Computed values

lithium niobium fluoride LiNbF<sub>3</sub> (space group P6<sub>3</sub>/mmc) | DFT (PBEsol) (remark: without LO-TO splitting) | top optical phonon 555 cm-1
AgCu<sub>5</sub>Al<sub>6</sub> intermetallic (space group Pmmm) | MACE-MPA-0 (machine-learned potential) (remark: without LO-TO splitting) | top optical phonon 283 cm-1
LaHgGa intermetallic (space group P-6m2) | SevenNet-0 (machine-learned potential) (remark: without LO-TO splitting) | top optical phonon 137 cm-1
H2 K1 Li1 S2 (space group P-4m2), 16 GPa | PET-OMAD-S (machine-learned potential) (remark: without LO-TO splitting) | top optical phonon 2360 cm-1
zirconium tantalum titanium silicide ZrTaTi<sub>2</sub>Si<sub>4</sub> (space group Pmm2) | PET-MAD-S 1.6 (machine-learned potential) (remark: without LO-TO splitting) | top optical phonon 402 cm-1
ordered HgCl<sub>0.5</sub>I<sub>0.5</sub> (space group I4mm), uniaxial strain ε = +2% along [110] | SevenNet-0+D3(BJ) (machine-learned potential) (remark: without LO-TO splitting) | top optical phonon 233 cm-1
Na1 P1 S1 Se1 (space group R3m) | PET-OMAD-S+D3(BJ) (machine-learned potential) (remark: without LO-TO splitting) | top optical phonon 376 cm-1
chromium tantalum niobium carbide CrTaNbC<sub>3</sub> (space group P3m1) | MACE-MPA-0 (machine-learned potential) (remark: without LO-TO splitting) | top optical phonon 635 cm-1
tetragonal BiOBr (space group P4/nmm) | rev-vdW-DF2 (remark: without LO-TO splitting) | top optical phonon 450 cm-1
titanium germanide TiGe (space group F-43m), 4 GPa | PET-OMAD-S (machine-learned potential) (remark: without LO-TO splitting) | top optical phonon 281 cm-1
cadmium mercury zinc telluride CdHg<sub>2</sub>Zn<sub>2</sub>Te<sub>5</sub> (space group Imm2) | r2SCAN meta-GGA (remark: without LO-TO splitting) | top optical phonon 177 cm-1
ZrSn3S8 (space group R-3m) | r2SCAN meta-GGA (remark: without LO-TO splitting) | top optical phonon 332 cm-1
Hg5S3Se2 (space group Cm) | Stillinger-Weber (force field) (remark: without LO-TO splitting) | top optical phonon 344 cm-1
Zn2SeS (space group P3m1) | DFT (PBEsol) (remark: without LO-TO splitting) | top optical phonon 330 cm-1
zirconium sulfide ZrS<sub>2</sub> (space group P-3m1), ε<sub>biax</sub> = -1.5% in the (0001) plane, all other strains zero | PBE+D3(BJ) (remark: without LO-TO splitting) | top optical phonon 336 cm-1; vs expt.: unstrained ZrS2 (1T trigonal, P-3m1): highest zone-centre phonon = 334 cm⁻¹ (300 K, micro-Raman spectroscopy)
ordered PdGe<sub>0.5</sub>Si<sub>0.5</sub> (space group P4/mmm) | PET-OMat-S (machine-learned potential) (remark: without LO-TO splitting) | top optical phonon 281 cm-1
CdMg4S5 (space group P3m1) | PET-OMat-S (machine-learned potential) (remark: without LO-TO splitting) | top optical phonon 386 cm-1
Al<sub>2</sub>CoCu intermetallic (space group P4/mmm), uniaxial strain ε = +1.6% along [110] | MACE-MPA-0 (machine-learned potential) (remark: without LO-TO splitting) | top optical phonon 347 cm-1
Al4 As2 P1 Sb1 (space group Pm), under biaxial strain of -0.75% in the (010) plane | DFT (PBEsol) (remark: without LO-TO splitting) | top optical phonon 421 cm-1
wurtzite InN (space group P63mc), -1.5% uniaxial strain along [0001] | PET-OMat-S (machine-learned potential) (remark: without LO-TO splitting) | top optical phonon 546 cm-1; vs expt.: InN (F-43m): highest zone-centre phonon = 457 cm⁻¹ (film, Raman scattering)
LaLuO3 (space group P3m1), +2% uniaxial strain along [0001], other dimensions held | DFT (PBEsol) (remark: without LO-TO splitting) | top optical phonon 507 cm-1
Ga1 Ge2 Sb1 Te5 (space group P3m1) | DFT-LDA (remark: without LO-TO splitting) | top optical phonon 175 cm-1
Ag<sub>3</sub>Cu<sub>9</sub>Sn<sub>4</sub> intermetallic (space group Pm) | SevenNet-l3i5 (machine-learned potential) (remark: without LO-TO splitting) | top optical phonon 190 cm-1
hexagonal MoTe<sub>2</sub>, ε<sub>biax</sub> = +4.5% in the (0001) plane, all other strains zero | DFT-LDA (remark: without LO-TO splitting) | top optical phonon 280 cm-1; vs expt.: unstrained MoTe2 (P63/mmc): highest zone-centre phonon = 290 cm⁻¹ (micro-Raman)
Sc<sub>4</sub>Ir<sub>7</sub>Co intermetallic (space group C2/m) | DFT (PBEsol) (remark: without LO-TO splitting) | top optical phonon 285 cm-1
Al2NP (space group P3m1) | DFT (PBE) (remark: without LO-TO splitting) | top optical phonon 712 cm-1
ordered W<sub>0.5</sub>Mo<sub>0.5</sub>N (space group P3m1) | revPBE (remark: without LO-TO splitting) | top optical phonon 706 cm-1
Ga3Al2N4As (space group R3m) | PET-OMAD-S (machine-learned potential) (remark: without LO-TO splitting) | top optical phonon 732 cm-1
Pd<sub>2</sub>Co<sub>3</sub> intermetallic (space group R-3m) | MEAM (force field) (remark: without LO-TO splitting) | top optical phonon 319 cm-1
KLaTiO4 (space group P4/nmm), at 5 GPa | DFT (PBEsol) (remark: without LO-TO splitting) | top optical phonon 885 cm-1
As1 Ga1 In3 P1 Sb2 (space group Pmm2), uniaxial strain ε = -1% along [001] | DFT (PBEsol) (remark: without LO-TO splitting) | top optical phonon 299 cm-1
titanium silicide TiSi (space group F-43m), 12 GPa | DFT (PBEsol) (remark: without LO-TO splitting) | top optical phonon 390 cm-1